Simulation summary

Cs2MoOCl5 (I4mm), (100) surface, 7.2 Å film
functional: r²SCAN+D3(BJ)
maximum site-projected spin moment: 0.466 Bohr magnetons

β1-K2UF6
functional: OFR2
maximum site-projected spin moment: 1.937 Bohr magnetons

Sr2FeAlO6 (P4/mmm)
functional: HISS
maximum site-projected spin moment: 3.252 Bohr magnetons

ErH3O3 (P63/m), (0001) surface, 7.0 Å film
functional: DFT-r2SCAN
remark: not the ground state
maximum site-projected spin moment: 2.970 Bohr magnetons

Mn2GeI6 (P-31m)
functional: LDA (VWN)
remark: not the ground state
maximum site-projected spin moment: 4.426 Bohr magnetons

Ti7FeCo5 (Cm)
functional: DFT-PBEsol
remark: doubtful
maximum site-projected spin moment: 0.270 Bohr magnetons

Ba2VSe3S (P21)
functional: DFT-HSE06
maximum site-projected spin moment: 1.068 Bohr magnetons

NiCo2O4 (I41/amd)
functional: DFT-HSE06
maximum site-projected spin moment: 1.712 Bohr magnetons

inverse trirutile WV2O6
functional: HSE12s
maximum site-projected spin moment: 1.673 Bohr magnetons
experiment: ordered moment 0.9 μB (for V, neutron powder diffraction)

Tl2MnSiSe4 (I-42m), (100)-oriented surface, film thickness 7.9 Å
functional: DFT-PBEsol
remark: not the ground state
maximum site-projected spin moment: 4.220 Bohr magnetons

wadsleyite (Mg2SiO4) (Imma), magnesium-site molybdenum (site 2 of 3), 1/16 substitution
functional: r²SCAN+rVV10
remark: doubtful: differences from other cells or methods may come from unequal k-meshes, smearings or other settings
maximum site-projected spin moment: 1.258 Bohr magnetons

3R-LaCuO2, lanthanum-site molybdenum, 1/13 substitution
functional: PBEsol+U
remark: doubtful: differences from other cells or methods may come from unequal k-meshes, smearings or other settings
maximum site-projected spin moment: 2.307 Bohr magnetons

CaCdFe2Ge4O12 (C2)
functional: TM
maximum site-projected spin moment: 0.015 Bohr magnetons

LiH3NI (P21), neutral H vacancy (site 3 of 3), 24-atom cell
functional: r²SCAN+D3(BJ)
remark: doubtful: differences from other cells or methods may come from unequal k-meshes, smearings or other settings
maximum site-projected spin moment: 0.314 Bohr magnetons

X1-La2SiO5, lanthanum-site titanium (8-fold site), 1/8 substitution
functional: DFT-PBEsol
remark: doubtful: two programs disagree under PBEsol
maximum site-projected spin moment: 0.621 Bohr magnetons

KNbO3 (Pm), potassium-site hafnium, 1/6 substitution
functional: mBEEF
maximum site-projected spin moment: 0.161 Bohr magnetons